Computed values

When rhombohedral AlBiFe2O6 [#146] (+1.5% uniaxial strain along [0001]) is calculated with DFT (PBEsol), the volume is 10.9 Å^3/atom.
When perovskite LaScO$_{3}$ is calculated with MACE-MPA-0+D3(BJ) (machine-learned potential), the volume is 13.3 Å^3/atom. In the lab, it shows a volume of 13.31 Å³/atom (diffraction).
When SrGd2Si2Se8 [Cc] is calculated with PBE+U, the volume is 27.3 Å^3/atom.
We ran DFT (PBE) on magnesium lanthanum tungsten oxide (MgLa$_{2}$WO$_{6}$) [R$\bar{3}$] and found that its volume is 12.7 Å^3/atom.
We ran MACE-MPA-0 (machine-learned potential) on MnPt$_{3}$ intermetallic [P4/mmm] (remark: not the ground state) and found that its volume is 15.2 Å^3/atom. As measured, MnPt3 (Pm-3m) has a volume of 14.83 Å³/atom (diffraction).
We ran rev-vdW-DF2 on Sc$_{2}$Ge$_{2}$Te$_{5}$ [P$\bar{3}$m1] and found that its volume is 28.5 Å^3/atom.
We ran r2SCAN meta-GGA on TiTaNb$_{2}$Ru$_{4}$ intermetallic [Amm2] (at 4 GPa) and found that its volume is 15.2 Å^3/atom.
When Cd4S3Se [Cm] (at 6 GPa) is calculated with Stillinger-Weber (force field), the volume is 23.3 Å^3/atom.
We ran MACE-MPA-0 (machine-learned potential) on MgZn4CoO6 [P3m1] (remark: not the ground state) and found that its volume is 12.3 Å^3/atom.
We ran vdW-DF2 on palladium arsenide (PdAs) [Cmc2$_{1}$] and found that its volume is 20.4 Å^3/atom.
We ran DFT (PBEsol) on ordered Sn$_{0.25}$Si$_{0.75}$O$_{2}$ [P2/m] and found that its volume is 8.9 Å^3/atom.
We ran DFT (PBEsol) on zinc tin oxide (Zn$_{2}$Sn$_{3}$O$_{8}$) [C2/m] (at 4.5 GPa) and found that its volume is 12.0 Å^3/atom.
We ran vdW-DF-cx on ZnGeO2 [Cmc21] and found that its volume is 11.7 Å^3/atom.
When ordered InP$_{0.75}$As$_{0.25}$ [Pm] is calculated with WC, the volume is 26.4 Å^3/atom.
We ran r2SCAN meta-GGA on beta-CrPO$_{4}$ [Cmcm] (remark: not the ground state) and found that its volume is 10.3 Å^3/atom. Experiment gives CrPO4 (Imma) a volume of 11.74 Å³/atom (diffraction).
We ran r2SCAN meta-GGA on pyrite FeS2 [Pa-3] and found that its volume is 13.1 Å^3/atom. As measured, it has a volume of 13.24 Å³/atom (diffraction).
We ran DFT (PBEsol) on TeSe5 [C2] (+1% biaxial strain in the (010) plane) and found that its volume is 25.6 Å^3/atom.
When TiVZn$_{6}$ intermetallic [P4/mmm] (+1% uniaxial strain along [110]) is calculated with DFT (PBE), the volume is 14.6 Å^3/atom.
We ran DFT (PBE) on BAlNSb [P3m1] (at 4 GPa) and found that its volume is 14.5 Å^3/atom.
When ordered Mg$_{0.5}$Zn$_{0.5}$In$_{2}$O$_{4}$ [F$\bar{4}$3m] is calculated with MACE-MPA-0 (machine-learned potential), the volume is 13.2 Å^3/atom.
We ran GFN1-xTB (tight binding) on B$_{2}$NP [Amm2] (at 2 GPa) and found that its volume is 11.4 Å^3/atom.
We ran DFT-LDA on Rb$_{2}$SiBrI$_{5}$ [I4mm] and found that its volume is 35.1 Å^3/atom.
We ran DFT (PBE) on rock-salt TaC (-3% uniaxial strain along [111]) and found that its volume is 11.1 Å^3/atom. In the lab, unstrained TaC (Fm-3m) shows a volume of 11.04 Å³/atom (diffraction).
When thulium nickel silicide (Tm$_{3}$Ni$_{8}$Si$_{4}$) [P6$_{3}$mc] is calculated with DFT (PBE), the volume is 14.0 Å^3/atom.
We ran DFT-LDA on InAlSeTe$_{2}$ [R3m] and found that its volume is 26.2 Å^3/atom.
We ran DFT-LDA on rock-salt PbSe and found that its volume is 27.0 Å^3/atom. Experiment gives it a volume of 28.45 Å³/atom (120 K, diffraction).
When gallium aluminum antimonide (Ga$_{2}$AlSb$_{3}$) [C222$_{1}$] is calculated with PET-OMAD-S+D3(BJ) (machine-learned potential), the volume is 27.7 Å^3/atom.
We ran DFT (PBE) on InGaAl4N6 [Cm] (-1% biaxial strain in the (010) plane) and found that its volume is 11.5 Å^3/atom.
We ran DFT (PBE) on ordered CdMnSe$_{0.5}$Te$_{1.5}$ [P3m1] (+1% uniaxial strain along [1-100]) and found that its volume is 25.6 Å^3/atom.
When Cu2Se [Pn-3m] (at 4.5 GPa) is calculated with r2SCAN meta-GGA, the volume is 21.7 Å^3/atom. In experiments on Cu2Se (F-43m) at ambient pressure, the volume is 16.60 Å³/atom (diffraction).
We ran PET-OMAD-S (machine-learned potential) on Sn$_{2}$CGe [P3m1] and found that its volume is 21.6 Å^3/atom.
When ordered GeZr$_{0.5}$Ti$_{0.5}$O$_{3}$ [Pmm2] (at 12 GPa) is calculated with MACE-MPA-0 (machine-learned potential), the volume is 12.6 Å^3/atom.